* orthorhombic Ba2ZrTiO6 (Amm2): rigid-ion Morse (force field) (remark: doubtful) volume per atom 13.9 Å^3/atom
* Ag3Cu3Sn2 (Pmm2): DFT-LDA volume per atom 15.6 Å^3/atom
* tetragonal ZnSbAsO (P4/nmm), under 12 GPa pressure: SevenNet-0 (machine-learned potential) volume per atom 15.8 Å^3/atom
* tetragonal CdHgSe2 (P-4m2), biaxially strained by +0.5% in the (001) plane: revPBE volume per atom 31.5 Å^3/atom
* monoclinic Al4PAs2Sb (Pm), biaxially strained by -1.5% in the (010) plane: GFN1-xTB (tight binding) volume per atom 21.9 Å^3/atom
* SnPtS4 (P3m1): PET-OMat-S+D3(BJ) (machine-learned potential) volume per atom 20.3 Å^3/atom
* monoclinic MgHg3Ge2Se8 (C2): PET-OMat-S (machine-learned potential) volume per atom 28.0 Å^3/atom
* scandium aluminate perovskite (Pnma): rigid-ion Morse (force field) volume per atom 9.5 Å^3/atom; vs measured: volume 9.30 Å³/atom (293 K, diffraction)
* zinc-blende aluminum phosphide: r2SCAN meta-GGA volume per atom 20.5 Å^3/atom
* beta-tin germanium: DFT-LDA volume per atom 17.9 Å^3/atom; vs measured: Ge (Fd-3m): volume 22.64 Å³/atom (298 K, diffraction)
* PbSi2C3 (P63mc): DFT (PBEsol) volume per atom 12.7 Å^3/atom
* tetragonal MgCd4Se2Te3 (I-4m2): PET-OMAD-S (machine-learned potential) volume per atom 31.2 Å^3/atom
* orthorhombic AlBN2 (Amm2): rev-vdW-DF2 volume per atom 9.8 Å^3/atom
* monoclinic W3MoSe6Te2 (Pm): SevenNet-l3i5+D3(BJ) (machine-learned potential) volume per atom 21.2 Å^3/atom
* monoclinic Co2Pd3As (C2/m): DFT (PBE) volume per atom 14.0 Å^3/atom
* Na2NbNO6 (R32), at 5 GPa: SevenNet-l3i5 (machine-learned potential) volume per atom 12.9 Å^3/atom
* W4S3Se4Te (P3m1), at 0.5 GPa: GFN1-xTB (tight binding) volume per atom 18.0 Å^3/atom
* hexagonal close-packed rhodium: DFT (PBE) volume per atom 14.1 Å^3/atom; vs measured: Rh (Fm-3m): volume 13.75 Å³/atom (diffraction)
* GeSi3O8 (P2/m), +1% uniaxial strain along [100]: DFT (PBEsol) volume per atom 8.3 Å^3/atom
* sarcopside-type Ni3P2O8 (P21/c), under 6 GPa pressure: DFT (PBEsol) volume per atom 9.9 Å^3/atom; vs measured: Ni3P2O8 (P21/c) at ambient pressure: volume 10.65 Å³/atom (diffraction)
* rhombohedral InGaAl2O6 (R3), -1.5% axial strain in the [11-20] direction: DFT (PBE) volume per atom 9.9 Å^3/atom
* orthorhombic HfZr3S8 (C222): DFT (PBE) volume per atom 24.1 Å^3/atom
* monoclinic PtPdNi2Si4 (Pm), biaxially strained by -2% in the (010) plane: DFT (PBEsol) volume per atom 13.1 Å^3/atom
* cubic SnAg2Cu (Fm-3m), under 12 GPa pressure: DFT-LDA volume per atom 15.1 Å^3/atom